YCo<sub>2</sub>Si<sub>2</sub> [I4/mmm]
functional: r²SCAN, at 300 K with vibrations
r2SCAN volume at room temperature including vibrational effects: 14.57 Å3/atom

LiAl3 [P63/mmc]
functional: r²SCAN, at 300 K with vibrations
r2SCAN volume at room temperature including vibrational effects: 16.36 Å3/atom

TiNb<sub>7</sub>N<sub>12</sub> [Pm]
functional: r²SCAN, at 300 K with vibrations
r2SCAN volume at room temperature including vibrational effects: 9.97 Å3/atom

rock-salt TaC [Fm-3m]
functional: r²SCAN, at 300 K with vibrations
r2SCAN volume at room temperature including vibrational effects: 11.20 Å3/atom
lab value: volume 11.04 Å³/atom (diffraction)

Mg<sub>3</sub>Ni<sub>3</sub>Al<sub>2</sub> [P4/mmm]
functional: r²SCAN, at 300 K with vibrations
r2SCAN volume at room temperature including vibrational effects: 14.99 Å3/atom

Li2MgCl4 [Fd-3m]
functional: r²SCAN+rVV10, at 300 K with vibrations
r2SCAN volume at room temperature including vibrational effects: 20.71 Å3/atom

rock-salt strontium oxide [Fm-3m]
functional: r²SCAN, at 300 K with vibrations
r2SCAN volume at room temperature including vibrational effects: 17.41 Å3/atom
lab value: volume 17.19 Å³/atom (298 K, diffraction)

Ti2NbAu2B4 [P-3]
functional: r²SCAN, at 300 K with vibrations
r2SCAN volume at room temperature including vibrational effects: 11.92 Å3/atom